Calculated properties

MS-PBEl predicts that CdSnGeZnO<sub>4</sub> (#6) (shear strain of +3% between the [010] and [001] directions) has a theoretical band gap E<sub>g</sub> of 0.91 eV.
TASK predicts that InGaSSe (#8) has a theoretical band gap E<sub>g</sub> of 1.57 eV.
HISS predicts that MgIn<sub>2</sub> (#65) has a theoretical band gap E<sub>g</sub> of 0.00 eV.
Experimentally, ZnGeN2 (orthorhombic, Pna21) has a band gap of 3.3 eV (direct). HSE06 gives chalcopyrite ZnGeN<sub>2</sub> a theoretical band gap E<sub>g</sub> of 3.02 eV.
As measured, Mg0.5Zn0.5O (alloy, P63mc) has a band gap of 4.5 eV (film). HSE06 predicts that ordered Mg<sub>0.5</sub>Zn<sub>0.5</sub>O (#115) (at 10 GPa) has a theoretical band gap E<sub>g</sub> of 3.93 eV.
Experimentally, Bi2GeO5 (orthorhombic, Cmc21) has an optical gap of 3.35 eV (powder, nanostructure, from absorption edge near 370 nm, nanosheet microflowers, UV-vis diffuse reflectance). LDA predicts that Bi<sub>2</sub>GeO<sub>5</sub> (#36) (+3% biaxial strain parallel to (001)) has a theoretical band gap E<sub>g</sub> of 2.50 eV.
B1WC predicts that PbClI (#2) has a theoretical band gap E<sub>g</sub> of 3.47 eV.
optB88-vdW gives HfPtS3Se (Cm) a theoretical band gap E<sub>g</sub> of 0.24 eV.